Within vdW-DF-cx, B8N7P [Fmm2] is found to have a calculated band gap of 2.05 eV.
NaCl-type CsI (+3% (001) biaxial strain) was studied in DFT-PBE, where its hole mass (harmonic mean over directions) equals 1.177 m_e.
As measured, Pt (Fm-3m) has a volume of 15.08 Å³/atom (diffraction). Pt was studied in LAK, where its volume equals 16.1 Å³/atom.
Within DFT (r2SCAN), InAlO$_{3}$ [P6$_{3}$/mmc] (+2% (0001) biaxial strain) is found to have a mean electron mass of 0.28 m_e.